Computed values

Formula  Symmetry  Case  Theory  Remark  Result  expt.
orthorhombic Be4TeSe3  Amm2, #38  -  HSE06  -  calculated minimum direct band gap 3.499 eV  -
monoclinic NbLaSr2O6  C2/m, #12  -  AM05  -  calculated minimum direct band gap 3.341 eV  -
K3NaSe2  P-4m2  -  HSE06  -  calculated minimum direct band gap 3.000 eV  -
tetragonal Mg4SSe2Te  P-4m2, #115  -  LDA  -  calculated minimum direct band gap 2.060 eV  -
fergusonite NbYO4  C2/c, #15  -  evGW0@r2SCAN  -  calculated minimum direct band gap 5.877 eV  band gap 4.55 eV (monoclinic fergusonite, powder, UV-vis diffuse reflectance)
ZrSSe  P21/m  -  LDA  -  calculated minimum direct band gap 0.707 eV  -
hexagonal RbBrCl2  P63/mmc, #194  -  LDA  -  calculated minimum direct band gap 2.187 eV  -
orthorhombic BiFe2SbO8  Immm, #71  +0.8% uniaxial strain along [100]  HSE06  -  calculated minimum direct band gap 2.191 eV; largest local magnetic moment (spin contribution) 4.205 Bohr magnetons; strain energy 0.712 meV per atom; axial stress under uniaxial loading (tensile positive) 2.464 GPa  -
monoclinic PbAuNaSe2  P2/c, #13  -  r²SCAN  -  calculated minimum direct band gap 1.871 eV  -
monoclinic CdGe2I6  C2/m, #12  -  SCAN+rVV10  -  calculated minimum direct band gap 2.448 eV  -
rhombohedral CdMgS2  R3m, #160  -  GW (G₀W₀@HSE06)  -  calculated minimum direct band gap 3.548 eV  -
rhombohedral ZnBe3SeTe3  R3m, #160  -  r2SCAN+D3(BJ)-ATM  -  calculated minimum direct band gap 2.088 eV  -
Sn4SSe2Te  C2/m  on the lattice of Pb4SSe2Te  HISS  -  calculated minimum direct band gap 0.278 eV  -
orthorhombic ZnCu2SiSe2Te2  Fmm2, #42  +2% uniaxial strain along [001], other dimensions held  r²SCAN  -  calculated minimum direct band gap 0.407 eV  -
monoclinic InK4I3Br2  C2/m, #12  +1% uniaxial strain along [010]  DD-r2SCANH  -  calculated minimum direct band gap 4.658 eV  -
Li6AsP  P-6m2  -  HSE06  -  calculated minimum direct band gap 2.792 eV  -
orthorhombic GaSc2YN4  Cmmm, #65  -0.8% biaxial strain in the (001) plane  HSE06  -  calculated minimum direct band gap 1.498 eV  -
rhombohedral Bi4CdSb4Se  R3m, #160  -  HSE06  doubtful  calculated minimum direct band gap 0.486 eV  -
orthorhombic NbAlO4  Cmmm, #65  -  HSE06  -  calculated minimum direct band gap 3.052 eV  -
orthorhombic In3BP3As  Amm2, #38  -  revTPSS  -  calculated minimum direct band gap 0.146 eV  -
rhombohedral Cs3PS3  R3m, #160  +0.75% uniaxial strain along [1-100]  PBEsol  -  calculated minimum direct band gap 2.490 eV  -
triclinic GaCl3  P-1, #2  at 3 GPa  HSE06+D3  -  calculated minimum direct band gap 5.281 eV  -
InGaZnO4  R3m  -3% biaxial strain in the (0001) plane  PBEsol  -  calculated minimum direct band gap 1.222 eV  unstrained InGaZnO4 (R-3m): band gap 3.27 eV (powder, optical gap)
ZnMoN2  P63/mmc  -0.75% biaxial strain in the (10-10) plane  TM  -  calculated minimum direct band gap 1.597 eV  -
hexagonal MgCN2  P63/mmc, #194  -  revM06  -  calculated minimum direct band gap 7.198 eV  -
monoclinic Cs2FrI3Cl6  C2/m, #12  -  HSE06  -  calculated minimum direct band gap 3.369 eV  -
triclinic AgSO4  P-1, #2  -1.5% biaxial strain in the (010) plane  HSE06  doubtful  calculated minimum direct band gap 1.196 eV  -
cubic SnPtScLi  F-43m, #216  -  MVS  doubtful: the run may have ended in a false, metastable or unconverged electronic or spin state  calculated minimum direct band gap 1.450 eV  -
CaTiO3  R-3  on the lattice of CaZrO3  PBE0+SOC  -  calculated minimum direct band gap 5.871 eV  unstrained CaTiO3 (orthorhombic perovskite, Pnma): smallest direct gap 3.5 eV (Gamma-Gamma, approximate)
trigonal SrLi2Se2  P-3m1, #164  -  GW (G₀W₀@r2SCAN)  -  calculated minimum direct band gap 4.869 eV  -
half-Heusler CoTiAs  F-43m, #216  -  r²SCAN  -  calculated minimum direct band gap 2.189 eV  -
monoclinic TiSiO4  P2/c, #13  on the lattice of SnSiO4  PBE0  -  calculated minimum direct band gap 4.653 eV  -